Simulation summary

We ran PBE on RuFeO₃ (space group R3m) and found that its volume is 13 Å³/atom.
When Mg3Ag13 (space group P4mm) is calculated with PBEsol, the volume is 17 Å³/atom.
We ran PBE+D3(BJ) on AlB₃N₄ (space group Imm2) and found that its volume is 10 Å³/atom.
As measured, GeO2 (P42/mnm) has a volume of 9.23 Å³/atom (diffraction). When GeO2 (space group P63/mmc) is calculated with r2SCAN, the volume is 21 Å³/atom.